Calculated properties

[r2SCAN meta-GGA] BaLaTe2 (space group R3m, no. 160), europium substituting for barium, 1 out of 7 (remark: doubtful: it includes the strain energy of another functional's geometry): substitution energy = 0.4 eV
[r2SCAN meta-GGA] FeBiO4(110) surface (space group I41md, no. 109), film 7.3 angstroms in thickness: density of states within about 0.2 eV of the Fermi level = 0.252 states/eV per atom, spin polarisation near the Fermi level = 82.46 %, largest spin moment on one atom = 2.894 μB
[GGA-PBEsol] YFe4Ge2(100) surface (space group P42/mnm, no. 136), film 10.7 angstroms in thickness: surface energy = 2.0 J/m2
[r2SCAN meta-GGA] Sr2LuWO6 (space group C2/m, no. 12), neutral strontium vacancy, 30-site supercell, all Δμ = 0 relative to the elemental phases: formation energy = 2.1 eV
[GGA-PBEsol] Fe3Si (space group P63/mmc, no. 194): density of states within about 0.2 eV of the Fermi level = 1.154 states/eV per atom, spin polarisation near the Fermi level = -1.64 %, largest spin moment on one atom = 1.534 μB, orbital moment of the most magnetic element = 0.045 μB; vs measured: Fe3Si (Fm-3m): ordered moment 1.2 μB (for Fe)
[r²SCAN+rVV10] Ta2NbVN4 (space group P-6m2), (11-20) surface, 5.8 Å film: theoretical band gap = 0.0 eV
[GGA-PBEsol] InGa2Al3As6 (space group R3), Se substituting for As (site 2 of 4), 1 in 24: theoretical widest gap near the Fermi level = 0.739 eV, theoretical gap between filled and empty levels = 0.000 eV
[GGA-PBEsol] Pd3Te2(0001) surface (space group R32, no. 155), film 7.9 angstroms in thickness: density of states within about 0.2 eV of the Fermi level = 0.957 states/eV per atom
[HISS] Sr3Sn2O7 (space group Cmcm): theoretical widest gap near the Fermi level = 5.098 eV, theoretical gap between filled and empty levels = 5.098 eV
[r2SCAN meta-GGA] MgHfZn(100) surface (space group P4/nmm, no. 129), film 4.8 angstroms in thickness: work function = 3.5 eV
[HSE06 hybrid DFT] Mg4SnTe2Se3 (space group Cm, no. 8): theoretical band gap = 2.4 eV
[optB88-vdW] Cu3Ag6Pd3Sn4 (space group Cm, no. 8): density of states within about 0.4 eV of the Fermi level = 0.339 states/eV per atom
[MS1] ScFe2Pt9 (space group P4/mmm, no. 123), neutral platinum vacancy (site 3 of 4), 24-atom host supercell (remark: not the ground state): density of states within about 0.4 eV of the Fermi level = 0.748 states/eV per atom, spin polarisation near the Fermi level = -3.98 %, net spin moment of the cell = 17.64 μB, largest spin moment on one atom = 3.529 μB
[PET-MAD-S 1.6 (machine-learned potential)] In4GaAl3Sb8 (space group R3m, no. 160), lead substituting for indium (site 1 of 2), 1 out of 8: substitution energy = 0.8 eV
[PET-OMat-S+D3(BJ) (machine-learned potential)] In7AlP8 (space group Fmm2, no. 42): shear modulus (Hill average) = 32.43 GPa, Young's modulus (Hill average) = 83.87 GPa, Poisson's ratio (Hill average) = 0.293, Vickers hardness (empirical estimate) = 4.897 GPa
[r²SCAN+D3(BJ)] TiMo2NbS8 (space group Imm2, no. 44), neutral sulfur vacancy (site 3 of 4), 24-site supercell, all Δμ = 0 relative to the elemental phases: formation energy = 3.6 eV